Calculated properties

r²SCAN run on hexagonal gadolinium(III) oxide, +0.8% isotropic strain within the (11-20) plane finished: hole effective mass mh* harmonically averaged over directions = 1.023 m₀, largest on-site spin moment = 6.751 Bohr magnetons
LDA run on elemental chlorine (Cl) (#64), at p = 1.5 GPa (remark: doubtful: it relaxed to a cell whose proportions differ from the given one's by over 8%) finished: average volume per atom = 21 Å³ per atom [measured: Cl (Cmce) at ambient pressure: volume = 27.53 Å³/atom (22 K, diffraction)]
rSCAN run on W4Se5Te3 (P3m1), -1% biaxial strain in the (0001) plane finished: calculated energy band gap = 0.2 eV
r²SCAN run on KNaBeGeBr6 (#146) (remark: doubtful) finished: hole effective mass mh* harmonically averaged over directions = 3.192 m₀